Computed values

At the PBE+D3 level, Cr2K3P3S12 in P21/c (remark: it relaxed far from the starting structure; in its own antiferromagnetic order) shows a magnetic moment of 0.00 μB per atom.
According to B3LYP, C15 Zn2Hf in Fd-3m has a magnetic moment of 0.32 μB per atom.
At the HSE06+D3 level, lacunar spinel V4GaSe8 in F-43m shows a magnetic moment of 0.54 μB per atom. Measurements on V4GaSe8 (rhombohedral distorted lacunar spinel, R3m) find a saturation moment per atom of 0.06538 μB (1.8 K, SQUID magnetometry).
According to revPBE, fluorite TbO2 in Fm-3m (4f electrons in the valence) (remark: in its own antiferromagnetic order) has a magnetic moment of 0.00 μB per atom.
At the BLYP level, 9R-BaRuO3 in R-3m shows a magnetic moment of 0.00 μB per atom. As measured, BaRuO3 (3C cubic perovskite, Pm-3m) has a saturation moment per atom of 0.16 μB.
At the BLYP level, neodymium orthoferrite (FeNdO3) (remark: in its own antiferromagnetic order; 4f moments left out) shows a magnetic moment of 0.00 μB per atom.
According to revPBE, K3Mo10O30 in C2/m has a magnetic moment of 0.00 μB per atom.
At the DFT-PBE level, D022 Pt3V in I4/mmm (remark: in its own antiferromagnetic order) shows a magnetic moment of 0.00 μB per atom. In experiments on Pt3V (I4/mmm), the saturation moment per atom is 0.025 μB (4.2 K, high-field magnetization to 150 kOe).
At the r2SCAN+U level, MnLuO3 in P63cm shows a magnetic moment of 0.27 μB per atom.
At the LAK level, EuKPSe4 in P21/m shows a magnetic moment of 1.00 μB per atom.
According to DFT-PBEsol, Ba2CuTeO6 in C2/m (remark: in its own antiferromagnetic order) has a magnetic moment of 0.00 μB per atom.
According to rev-vdW-DF2, tetragonal CeC2 in I4/mmm has a magnetic moment of 0.00 μB per atom.
According to HSEsol, NiLa3 in Pnma has a magnetic moment of 0.00 μB per atom.
According to DFT-HSE06, VRu2Ge in Fm-3m (remark: in its own antiferromagnetic order) has a magnetic moment of 0.00 μB per atom.
According to r2SCAN+D3, Y2C electride in R-3m has a magnetic moment of 0.10 μB per atom.
According to SCAN, CuCdSe2O6 in P21/c (remark: in its own antiferromagnetic order) has a magnetic moment of 0.00 μB per atom.
According to RPBE, Th2S3 in Pnma has a magnetic moment of 0.00 μB per atom.
At the r2SCAN+rVV10 level, Zn2EuP2 in P-3m1 shows a magnetic moment of 1.40 μB per atom. Experiment gives it a saturation moment per atom of 1.36 μB (trigonal CaAl2Si2-type, single crystal, 2 K, SQUID magnetisation isotherm).
According to r2SCAN+D3, orthorhombic CuGeO3 in Pmma (remark: in its own antiferromagnetic order) has a magnetic moment of 0.00 μB per atom.
According to rVV10, β-Mo2N has a magnetic moment of 0.00 μB per atom.
At the AM05 level, Cr3Si in Pm-3n shows a magnetic moment of 0.00 μB per atom.
At the B3LYP level, Nb2Mn4O9 in P-3c1 (remark: in its own antiferromagnetic order) shows a magnetic moment of 0.00 μB per atom.
According to HSE06+D3, C15 Pt2Gd (remark: in its own antiferromagnetic order) has a magnetic moment of 0.00 μB per atom. In experiments on it, the net moment is 2.33 μB/atom (roughly, by magnetic measurements).
According to rev-vdW-DF2, calcite-type NiCO3 (remark: in its own antiferromagnetic order) has a magnetic moment of 0.00 μB per atom.
At the rev-vdW-DF2 level, Co2Si in Pnma shows a magnetic moment of 0.15 μB per atom.
At the DFT-PBEsol level, ε-FeSi in P213 shows a magnetic moment of 0.00 μB per atom. In experiments on FeSi (phase not stated), the saturation moment per atom is 0.1 μB (5 K, disordered alloy, per Fe atom, magnetisation measurements).
According to HSE06+D3, cubic V4GaS8 has a magnetic moment of 0.54 μB per atom. In experiments on it, the saturation moment per atom is 0.062 μB.
At the vdW-DF3-opt2 level, Cr3Ir in Pm-3n (remark: in its own antiferromagnetic order) shows a magnetic moment of 0.00 μB per atom.
At the HSE06+D3 level, CrP4 in C2/c (remark: in its own antiferromagnetic order) shows a magnetic moment of 0.00 μB per atom.
At the OFR2 level, half-Heusler CoTiSb shows a magnetic moment of 0.00 μB per atom.
According to DFT-PBE, α-MnAs has a magnetic moment of 1.43 μB per atom. As measured, it has a saturation moment per atom of 1.7 μB (NiAs type, 0 K).
At the SCAN level, 1T-CrTe2 shows a magnetic moment of 0.83 μB per atom. Measurements on it find a saturation moment per atom of 0.7 μB (magnetisation).